DFT results

Crystal  Space group  System  Method  Volume [Å³ per atom]  lab value
F$_6$MgPb$_2$  P$\bar{3}$m1, #164  -  PET-MAD-S 1.6 (machine-learned potential)  15.1  -
CdSe$_2$Zn  R3m, #160  +3% biaxial strain in the (0001) plane  SevenNet-l3i5 (machine-learned potential)  27.7  -
Ca$_3$PSb  Pmm2, #25  -0.75% biaxial strain in the (010) plane  DFT (PBEsol)  33.3  -
common salt  -  -  DFT (LDA)  20.6  volume 22.42 Å³/atom (295 K, diffraction)